Computed values

formula; space group; theory; remark; result; measured
BiMnO(AsO4); P-1, no. 2; HSE; -; "calculated minimum vertical gap between the valence and conduction bands 3.50 eV; calculated band gap with SOC 3.27 eV"; -
CaHf4N6; C2/m; HSE; -; "calculated minimum vertical gap between the valence and conduction bands 2.15 eV; calculated band gap with SOC 1.72 eV"; -
RbCu2I3; Pnma, no. 62; HSE; -; "calculated minimum vertical gap between the valence and conduction bands 3.59 eV; calculated band gap with SOC 3.38 eV"; -
AgCuCdSnSe4; I-4, no. 82; HSE; -; "calculated minimum vertical gap between the valence and conduction bands 0.60 eV; calculated band gap with SOC 0.50 eV"; -
SbAsSe3; Pnma, no. 62; HSE; -; "calculated minimum vertical gap between the valence and conduction bands 1.61 eV; calculated band gap with SOC 1.48 eV"; -
CsLaTe2; R-3m, no. 166; HSE; -; "calculated minimum vertical gap between the valence and conduction bands 2.73 eV; calculated band gap with SOC 1.91 eV"; -
HgGa4Sb4Te; R3m, no. 160; r2SCANh; -; "calculated minimum vertical gap between the valence and conduction bands 0.60 eV; crystallographic density D_x 6.10 g/cm^3; energy above the convex hull of competing phases 6 meV atom⁻¹"; -
chalcopyrite AgInSe2; I-42d; HSE; -; "calculated minimum vertical gap between the valence and conduction bands 0.92 eV; calculated band gap with SOC 0.86 eV"; band gap = 1.24 eV (chalcopyrite, direct), band gap = 1.24 eV (chalcopyrite, 300 K)
DyBi2O4Br; P4/mmm, no. 123; HSE; 4f levels left out; "calculated minimum vertical gap between the valence and conduction bands 2.84 eV; calculated band gap with SOC 2.12 eV"; -
BeZnGe2As4; I-4, no. 82; HSE; -; "calculated minimum vertical gap between the valence and conduction bands 1.59 eV; calculated band gap with SOC 1.18 eV"; -
BaBe2N2; I4/mcm; HSE; -; calculated minimum vertical gap between the valence and conduction bands 2.38 eV; -
wurtz-kesterite Li2ZnSnS4; -; HSE; -; "calculated minimum vertical gap between the valence and conduction bands 3.37 eV; calculated band gap with SOC 3.35 eV"; band gap = 2.87 eV (powder, diffuse reflectance)
FeZrF6; R-3, no. 148; HSE; -; "calculated minimum vertical gap between the valence and conduction bands 3.91 eV; calculated band gap with SOC 3.87 eV"; -
SrInAlTe4; P4/nbm, no. 125; HSE; -; "calculated minimum vertical gap between the valence and conduction bands 1.75 eV; calculated band gap with SOC 1.30 eV"; -
B1 barium telluride; -; HSE; -; "calculated minimum vertical gap between the valence and conduction bands 2.71 eV; calculated band gap with SOC 2.01 eV"; -
Y11RuF36; P1, no. 1; r2SCAN0; -; "calculated minimum vertical gap between the valence and conduction bands 6.58 eV; crystallographic density D_x 5.43 g/cm^3; energy above the convex hull of competing phases 41 meV atom⁻¹"; -
Tl2HfTe3; P2_1/m, no. 11; HSE; -; "calculated minimum vertical gap between the valence and conduction bands 0.47 eV; calculated band gap with SOC 0.26 eV"; -
AgInTeSe; I212121; HSE; -; calculated minimum vertical gap between the valence and conduction bands 0.95 eV; -
pyrochlore terbium titanate; -; HSE; 4f levels left out; "calculated minimum vertical gap between the valence and conduction bands 4.51 eV; calculated band gap with SOC 4.50 eV"; -
Bi2Ti4O11; C2/m; r2SCANh; -; "calculated minimum vertical gap between the valence and conduction bands 3.78 eV; calculated band gap with SOC 3.31 eV; crystallographic density D_x 6.35 g/cm^3; energy above the convex hull of competing phases -3 meV atom⁻¹"; "Bi2Ti4O11 (C2/c): density = 6.1 g/cm³ (single crystal, pycnometric); Bi2Ti4O11 (monoclinic, C2/c): optical gap = 3.24 eV (powder, UV-Vis diffuse reflectance)"
YAlTeO6; P312; r²SCAN; -; calculated minimum vertical gap between the valence and conduction bands 4.64 eV; -
Zn2InSbO6; R3, no. 146; HSE; -; calculated minimum vertical gap between the valence and conduction bands 3.15 eV; -
Na3Mg2SbO6; C2/m, no. 12; HSE; -; "calculated minimum vertical gap between the valence and conduction bands 5.34 eV; crystallographic density D_x 4.22 g/cm^3; energy above the convex hull of competing phases -36 meV atom⁻¹"; -
Mg2Te3O8; C2/c, no. 15; r²SCAN; -; calculated minimum vertical gap between the valence and conduction bands 4.06 eV; -
Mn2AlCr3S8; R-3m, no. 166; HSE; -; calculated minimum vertical gap between the valence and conduction bands 2.48 eV; -
Al4As3N; P-43m, no. 215; HSE; -; "calculated minimum vertical gap between the valence and conduction bands 0.68 eV; calculated band gap with SOC 0.66 eV"; -
Tl2TiO3; Pnma; HSE; -; "calculated minimum vertical gap between the valence and conduction bands 2.86 eV; calculated band gap with SOC 2.72 eV"; -
TiSn3O8; Immm, no. 71; HSE06+D3; -; "calculated minimum vertical gap between the valence and conduction bands 3.96 eV; calculated band gap with SOC 3.92 eV; crystallographic density D_x 6.46 g/cm^3; energy above the convex hull of competing phases 28 meV atom⁻¹"; -
CaGdTh(PO4)3; P1; HSE; -; "calculated minimum vertical gap between the valence and conduction bands 6.69 eV; calculated band gap with SOC 6.48 eV"; -
HgAu2SnTe3S; Cm, no. 8; HSE; -; calculated minimum vertical gap between the valence and conduction bands 0.48 eV; -
CrVO4-type InPO4; Cmcm; HSE; -; "calculated minimum vertical gap between the valence and conduction bands 4.76 eV; calculated band gap with SOC 4.47 eV"; band gap = 3.8 eV
Cs4RhO5; P2_1/m, no. 11; HSE; -; calculated minimum vertical gap between the valence and conduction bands 1.30 eV; -